{"compound": "rhombohedral BiRbSeTe", "space_group": "R3m, No. 160", "method": "HSEsol", "computed E_gap [eV]": 1.68}
{"compound": "tetragonal Hg₂MgMnTe₄", "space_group": "P4̄m2, No. 115", "method": "r2SCAN", "remark": "not the ground state", "min. optical phonon freq. at Γ (imag. as negative) [1/cm]": 22.04}
{"compound": "YAl3Hf2N4", "space_group": "Cm", "method": "rVV10", "bulk modulus B0 [GPa]": 120}
{"compound": "MgCd2Zn2O5", "space_group": "R3m", "method": "PBEsol", "remark": "doubtful: the gap is so narrow that the bands may be inverted", "mh* (harmonic average over directions) [mₑ]": 0.275}
{"compound": "pyrochlore Lu2V2O7", "space_group": "Fd-3m", "method": "PBEsol", "min. optical phonon freq. at Γ (imag. as negative) [1/cm]": -309.5}
{"compound": "orthorhombic InO₄Ta", "space_group": "Pnc2, No. 30", "method": "PET-MAD-S 1.6 (machine-learned potential)", "average volume per atom [Å³/atom]": 12.1, "measured": "InO4Ta (P2/c): volume 11.98 Å³/atom (diffraction)"}
{"compound": "rhombohedral F₆FeV", "space_group": "R3̄, No. 148", "system": "biaxial ε∥ = +1%, (0001) plane", "method": "PBEsol", "min. optical phonon freq. at Γ (imag. as negative) [1/cm]": 27.22}
{"compound": "LiNbO3-type MgTiO3", "space_group": "R3c", "method": "PBEsol", "remark": "without LO-TO splitting", "highest phonon wavenumber at q = 0 (without LO–TO splitting) [1/cm]": 782, "measured": "MgTiO3 (R-3): highest zone-centre phonon 714 cm⁻¹ (powder, 293 K, Raman spectroscopy)"}
{"compound": "CsLiTeBrCl5", "space_group": "P1", "method": "PBEsol", "formation energy from the elements [eV atom⁻¹]": -1.26}
{"compound": "Ag2GaAl2", "space_group": "P-3m1", "method": "HSE06", "min. optical phonon freq. at Γ (imag. as negative) [1/cm]": 58.05}
{"compound": "tetragonal Hf₄RhZn", "space_group": "P4/mmm, No. 123", "method": "r2SCAN+rVV10", "average volume per atom [Å³/atom]": 18.8}
{"compound": "hexagonal B₃Ru₂", "space_group": "P6₃/mmc, No. 194", "method": "PBEsol", "formation energy from the elements [eV atom⁻¹]": -0.37}
{"compound": "trigonal AlAs₂Ga₃Sb₂", "space_group": "P3m1, No. 156", "system": "biaxial ε∥ = -1%, (112̄0) plane", "method": "PBEsol", "strain perpendicular to the (112̄0) plane [%]": 0.751}
{"compound": "orthorhombic CuScSe₂", "space_group": "Pmm2, No. 25", "system": "at a pressure of 0.5 GPa", "method": "rVV10", "computed smallest direct gap [eV]": 1.986}
{"compound": "trigonal CN₄Ta₂Ti₃", "space_group": "P3m1, No. 156", "method": "PBEsol+DMFT", "largest local d moment surviving at long times in the paramagnet [μ_B]": 0.225, "largest instantaneous d-electron local moment [μ_B]": 1.479, "quasiparticle mass renormalisation": 1.223}
{"compound": "marcasite-type As₂Ru", "system": "uniaxially strained by +3% along [001]", "method": "PBEsol", "strain energy per atom [meV per atom]": 10.19, "uniaxial stress (+ tensile, − compressive) [GPa]": 6.445}
{"compound": "cubic Co₄FeTi₃", "space_group": "Im3̄m, No. 229", "method": "optB88-vdW", "density of states within about 0.2 eV of the Fermi energy [states/eV per atom]": 1.633, "spin polarisation near the Fermi level [%]": -33.67, "largest atomic spin magnetic moment [μ_B]": 2.575}
{"compound": "monoclinic FrNbSSe₃Tl₂", "space_group": "Cm, No. 8", "method": "PET-MAD-S 1.6 (machine-learned potential)", "bulk modulus B0 [GPa]": 19}
{"compound": "monoclinic Sc₂Se₄Sn", "space_group": "C2/m, No. 12", "method": "optB88-vdW", "average volume per atom [Å³/atom]": 27.1}
{"compound": "tetragonal Mn₂OSe", "space_group": "I4̄2d, No. 122", "method": "PBEsol", "remark": "not the ground state", "elastic stiffness constant C44 [GPa]": 28.70, "largest atomic spin magnetic moment [μ_B]": 3.988, "Poisson's ratio from the Hill-averaged bulk and shear moduli": 0.358, "aggregate compressional wave velocity VP [km s⁻¹]": 3.948, "transverse sound velocity vt of the polycrystalline aggregate [km s⁻¹]": 1.855, "elastic Debye temperature θD [K]": 238.7}
{"compound": "orthorhombic ClF₃PdRb₂", "space_group": "Amm2, No. 38", "method": "PET-MAD-S 1.6 (machine-learned potential)", "formation energy from the elements [eV atom⁻¹]": -2.21}
{"compound": "WTaTiC3", "space_group": "P-6", "method": "HISS", "density of states within about 0.2 eV of the Fermi energy [states/eV per atom]": 0.733, "Voigt–Reuss–Hill shear modulus [GPa]": 140.8, "polycrystalline Young's modulus (Hill) [GPa]": 368.4, "elastic stiffness constant C11 [GPa]": 528.4, "elastic stiffness constant C12 [GPa]": 237.8, "elastic stiffness constant C13 [GPa]": 130.3}
{"compound": "hexagonal AsHfNbP", "space_group": "P6₃mc, No. 186", "method": "PET-OMat-S (machine-learned potential)", "min. optical phonon freq. at Γ (imag. as negative) [1/cm]": 82.76}
{"compound": "triclinic Cu₄S₃Se₅Si₂Zn₂", "space_group": "P1, No. 1", "method": "r2SCAN", "remark": "doubtful", "static dielectric constant κ": 9.6}